We ran GGA-PBE on AuGe2 (Fm-3m, #225) and found that its volume per atom is 21 A^3/atom.

When La (Fm-3m) is measured, the volume is 37.13 Å³/atom (diffraction). We ran GGA-PBEsol on hcp La (P63/mmc, #194) and found that its volume per atom is 35 A^3/atom.

We ran MACE-MPA-0 (machine-learned potential) on ZrTi2N2O (I4mm, #107) (+1% (100) biaxial strain) and found that its volume per atom is 11 A^3/atom.

We ran GGA-PBEsol on In4N3P (P-43m, #215) and found that its volume per atom is 18 A^3/atom.

We ran GFN1-xTB (tight binding) on Sn3SiGe4 (P-43m, #215) (-2.4% (001) biaxial strain) and found that its volume per atom is 26 A^3/atom.

When HfIr3Rh3As4 (Amm2, #38) (-1% (100) biaxial strain) is calculated with MACE-MPA-0 (machine-learned potential), the volume per atom is 16 A^3/atom.

In the lab, unstrained PbTiO3 (P4mm) shows a volume of 12.68 Å³/atom (298 K, diffraction). When tetragonal PbTiO3 (P4mm) (+2.4% biaxial strain in the (100) plane) is calculated with GGA-PBE, the volume per atom is 14 A^3/atom.

When Na2HgI4 (I-4, #82) (-2% (001) biaxial strain) is calculated with r²SCAN, the volume per atom is 44 A^3/atom.